Calculated properties

| Crystal | Space group | System | Functional | Result | experiment |
|---|---|---|---|---|---|
| W2Mo | Cmme | (110) surface, t_film = 3.8 Å | DFT (r2SCAN) | work function 4.2 eV | - |
| Ge4STe2Se | Pm | - | r²SCAN+rVV10 | volume 26 Å³ per atom | - |
| WS2 | P63/mmc | free-standing 2D crystal, 2-layer slab | MS2 | ionization energy 5.4 eV | WS2 (R3m): ionisation energy = 5.74 eV (film, 1 layer) |
| PaCl5 | C2/c | Hf-for-Pa substitution (Hf_Pa), doped with 25% hafnium | rVV10 | lattice constant a 7.735 Å; lattice constant b 11.10 Å; lattice constant c 8.400 Å; mean distance from the doped site to its 7 nearest neighbours 2.559 Å; change in volume per atom -2.849 % | - |